compound  space group  system  functional  result  experimental value
AuI2  C2/m  -  the Boltzmann equation for a metal (r2SCAN, scaled by Ziman's formula, with PBEsol's spin-orbit correction)  ρ_ph(77 K) from Ziman's formula (r2SCAN, with any SOC correction) 23.15 μΩ·cm  -
Ba2AlV2F11  P32  -  r2SCAN+U  bulk elastic modulus 58 GPa  -
rock-salt LaN  Fm-3m  -  r2SCAN meta-GGA  V/N 18.7 Å3/atom  volume = 18.62 Å³/atom (diffraction)
TaSc2B6  P6/mmm  -  r2SCAN meta-GGA  net magnetic moment μ 0.00 μB/atom  -
ZrCuSiAs-type ZnLaAsO  -  -  strained cells' levels (r2SCAN, without spin-orbit coupling)  deformation potential E_def of the valence band 3.7 eV  -
GaCdAgTe3  C222  temperature: 300  Boltzmann equation in the hybrid HSE06  average lattice thermal conductivity at 300 K (HSE06) 2.1 W/(m K); smallest principal value of the HSE06 BTE lattice thermal conductivity tensor at 300 K 1.94 W/(m K); lattice thermal conductivity anisotropy ratio κ_max/κ_min at 300 K (BTE, HSE06) 1.15; mean frequency-normalised phonon linewidth at 300 K from HSE06 Boltzmann transport 2.73 %; HSE06 BTE fraction of phonon thermal conductivity arising from intermode tunneling at 300 K 5.36 %  -
ZnAg3Ba4  Pmm2  -  r2SCAN+rVV10  V/N 35.3 Å3/atom  -
PbAg2TeSe2  Cmc21  -  HSE06 with spin-orbit coupling  SOC-included electronic gap at the HSE06 level 0.00 eV  -
NbTaSe  P4/nmm  -  vdW-DF-cx  mass density 10.65 g cm⁻³; signed distance to the hull of all other phases (positive above) -6 meV per atom; D(E_F) 0.54 per eV per atom  -
RbPSe3  P3121  -  HSE06 with spin-orbit coupling  linear spin-splitting coefficient at the conduction band minimum (HSE06) 0.18 eV Å; HSE06-calculated overall uniaxial share of spin polarisation at the conduction band edge 100 %; direct–fundamental bandgap difference ΔE_g in HSE06 with SOC 0.01 eV; overall uniaxial spin fraction at the valence band maximum in HSE06 100 %; valley splitting energy at the top of the valence band with the HSE06 hybrid functional 0.000 meV; Rashba contribution to the spin texture at the conduction band edge (HSE06) 0.00 %  -
(112) Al4Mg8La surface  I4/mmm  -  r2SCAN meta-GGA  work function 3.62 eV  -
ZnCa3S4  P-43m  -  r2SCAN, from the elastic constants  longitudinal elastic wave velocity of the polycrystalline aggregate 5.08 km s⁻¹; v_t (polycrystal) 1.98 km s⁻¹; Debye characteristic temperature from elastic data 218 K  -